{"compound": "Cs2Ge2Cl3Br3", "space_group": "No. 99", "method": "DFT-PBEsol", "mass density [g cm⁻³]": 3.997, "mean nearest-neighbour distance [Å]": 2.814, "unit-cell parameter a [Å]": 5.382, "unit cell dimension c [Å]": 10.86, "⟨dNN⟩ (Ge site, 6-fold coordination) [Å]": 2.701}
{"compound": "HfSiO4", "space_group": "No. 123", "method": "DFT-r2SCAN", "calculated Eg [eV]": 0.6, "measured": "HfSiO4 (amorphous): band gap = 6.0 eV"}
{"compound": "BAs", "space_group": "No. 194", "method": "PBE+D2", "calculated Eg [eV]": 0.0, "measured": "BAs (cubic, F-43m): band gap = 1.81 eV"}
{"compound": "GaB5N3As3", "space_group": "No. 187", "method": "rev-vdW-DF2", "V/N [Å^3/atom]": 14}
{"compound": "ordered MoSe1.5Te0.5", "system": "isolated sheet", "method": "DFT-PBE", "average in-plane Young's modulus Y2D [N/m]": 96.22}
{"compound": "LiMoPO5", "space_group": "No. 62", "system": "(100) biaxial strain, ε = +1%", "method": "DFT (LDA)", "distance from molybdenum to the furthest atom in its first coordination sphere [Å]": 2.109, "relative change in the (100) interplanar spacing [%]": -0.355}
{"compound": "Ge2SbScTe5", "space_group": "No. 156", "method": "DFT (LDA)", "calculated Eg [eV]": 0.4}
{"compound": "Sn3S2Se", "space_group": "No. 15", "method": "DFT-PBE", "V/N [Å^3/atom]": 26}
{"compound": "ordered Zr0.5Ti0.5Si2", "space_group": "No. 12", "system": "(010) biaxial strain, ε = +1%", "method": "DFT-PBEsol", "V/N [Å^3/atom]": 15}
{"compound": "MnFePtNi", "space_group": "No. 47", "system": "(010) biaxial strain, ε = +2.4%", "method": "DFT-PBE", "distance from platinum to the furthest atom in its first coordination sphere [Å]": 2.702, "relative change in the (010) interplanar spacing [%]": -3.383}
{"compound": "HfZr3Ru2N6", "space_group": "No. 164", "method": "DFT-r2SCAN", "remark": "doubtful: it includes the strain energy of another functional's geometry", "heat of formation [eV atom⁻¹]": -0.9}
{"compound": "NaLaSn2O6", "space_group": "Fm-3m", "method": "DFT-r2SCAN", "calculated Eg [eV]": 2.5}
{"compound": "Ba2TiSnO6", "space_group": "No. 25", "system": "(001) biaxial strain, ε = +2%", "method": "rigid-ion Morse (force field)", "remark": "doubtful", "E_strain [meV/atom]": 8.260, "half-trace of the in-plane stress tensor (compression negative) [GPa]": 4.752}
{"compound": "Cu3Te2Se", "space_group": "No. 187", "method": "MACE-MPA-0 (machine-learned potential)", "softest optical mode frequency at q = 0 (negative if unstable) [cm-1]": -58.77}
{"compound": "Hf3ZrO8", "space_group": "Amm2", "system": "-0.8% uniaxial strain along [100]", "method": "DFT-PBEsol", "E_strain [meV/atom]": 0.560, "stress along the uniaxial loading direction (positive for tension) [GPa]": -1.960}
{"compound": "ordered W0.25Mo0.75Te2", "space_group": "No. 187", "method": "rev-vdW-DF2", "heat of formation [eV atom⁻¹]": -0.2}
{"compound": "1T-TiTe2", "method": "PBE+D3(BJ)", "V/N [Å^3/atom]": 25, "measured": "volume = 26.76 Å³/atom (diffraction)"}
{"compound": "NaTi2CAs", "space_group": "No. 99", "system": "uniaxial [100] strain of -3.6%, laterally clamped", "method": "DFT-PBEsol", "calculated Eg [eV]": 0.0}
{"compound": "NbMoS3Se", "space_group": "No. 156", "method": "r2SCAN+rVV10", "density of states within about 0.2 eV of the Fermi energy [states/eV per atom]": 0.439}
{"compound": "ScB5N6", "space_group": "No. 156", "system": "same cell size and shape as AlB5N6", "method": "DFT-PBE", "mean nearest-neighbour distance [Å]": 1.561, "⟨dNN⟩ (Sc site, 4-fold coordination) [Å]": 1.930}
{"compound": "Ru3Ge", "space_group": "No. 221", "method": "DFT (LDA)", "heat of formation [eV atom⁻¹]": 0.2}
{"compound": "GdCr6Ga6", "space_group": "Immm", "method": "PBE+U", "magnetic moment per atom [μB per atom]": 0.5}
{"compound": "PtAsF", "system": "isolated sheet, +0.75% in-plane uniaxial strain perpendicular to the shortest lattice vector", "method": "PET-OMat-S (machine-learned potential)", "E_strain [meV/atom]": 0.196, "in-plane uniaxial stress (+ tensile, − compressive) [N/m]": 0.251}
{"compound": "AgBiO2", "space_group": "C2/m", "method": "SevenNet-0 (machine-learned potential)", "V/N [Å^3/atom]": 19}
{"compound": "CdZnNCl", "space_group": "No. 156", "method": "PET-OMat-S+D3(BJ) (machine-learned potential)", "bulk modulus B [GPa]": 47}
{"compound": "SrCaAl2O6", "space_group": "No. 123", "system": "-0.75% strain applied along the [001] axis", "method": "MACE-MPA-0 (machine-learned potential)", "E_strain [meV/atom]": 0.325, "stress along the uniaxial loading direction (positive for tension) [GPa]": -1.270}
{"compound": "ordered Mg0.25Zn0.75O", "space_group": "No. 156", "system": "(0001) biaxial strain, ε = -3.6%", "method": "PBE+D3(BJ)", "CBM effective mass [m₀]": 0.22}
{"compound": "Li3AsO4", "space_group": "Pmn21", "method": "DFT-r2SCAN", "remark": "doubtful: it includes the strain energy of another functional's geometry", "heat of formation [eV atom⁻¹]": -2.1, "measured": "formation enthalpy = -1702.4 kJ/mol (298 K)"}
{"compound": "GeSi7", "space_group": "P-43m", "method": "DFT-r2SCAN", "unit-cell parameter a [Å]": 5.465, "mass density [g cm⁻³]": 2.740, "mean nearest-neighbour distance [Å]": 2.362}
{"compound": "ordered InAs0.5Sb0.5", "space_group": "No. 156", "method": "DFT-PBEsol", "heat of formation [eV atom⁻¹]": -0.1}
{"compound": "Be15Nb6Mn8", "space_group": "Fm-3m", "method": "DFT-PBE", "unit-cell parameter a [Å]": 10.87}
{"compound": "Sb3AsS3", "space_group": "No. 160", "system": "same cell size and shape as Tl3AsS3", "method": "DFT-PBEsol", "harmonic average of the effective mass of holes over crystal directions [m₀]": 0.523}